Computed values

rock-salt InN (space group Fm-3m), +3% uniaxial strain along [110]
functional: GFN1-xTB (tight binding)
volume: 15 Å³/atom
expt.: unstrained InN (P63mc): volume 15.39 Å³/atom (diffraction)